Calculated properties

At the DFT (PBEsol) level, tetragonal Co5GaAl4 (P4/mmm, No. 123) shows a cell volume per atom of 11.3 Å3/atom.
According to DFT (PBEsol), Lu2Cu2In (P4/mbm) has a cell volume per atom of 19.2 Å3/atom.
According to DFT (PBEsol), triclinic InAl3SbAs3 (P1, No. 1) has a cell volume per atom of 25.6 Å3/atom.
At the DFT (PBEsol) level, tetragonal KGaTe2 (I-42d, No. 122) shows a cell volume per atom of 35.2 Å3/atom.
At the DFT (r2SCAN) level, monoclinic Sr2TaN3 (C2/c, No. 15) shows a cell volume per atom of 17.8 Å3/atom. Experiment gives Sr2TaN3 (C2/c) a volume of 17.68 Å³/atom (diffraction).
According to DFT (PBEsol), orthorhombic Fe4CoNiSn6 (Immm, No. 71) has a cell volume per atom of 16.8 Å3/atom.
According to MACE-MPA-0 (machine-learned potential), orthorhombic SrAg2Si2 (Fmmm, No. 69) has a cell volume per atom of 20.8 Å3/atom. In the lab, SrAg2Si2 (I4/mmm) shows a volume of 20.11 Å³/atom (diffraction).
At the DFT (r2SCAN) level, D03 Fe3Ge shows a cell volume per atom of 11.9 Å3/atom. In the lab, Fe3Ge (P63/mmc) shows a volume of 12.21 Å³/atom (diffraction).
According to DFT (r2SCAN), tetragonal HfZrPt2 (P4mm, No. 99) has a cell volume per atom of 19.1 Å3/atom.
At the DFT (PBEsol) level, hexagonal Ca5MgSe6 (P-62m, No. 189) shows a cell volume per atom of 29.9 Å3/atom.
According to EAM (force field), MoPt4 (I4/m) has a cell volume per atom of 15.2 Å3/atom.
At the DFT (r2SCAN) level, orthorhombic Li9SbAs2 (Immm, No. 71) shows a cell volume per atom of 15.4 Å3/atom.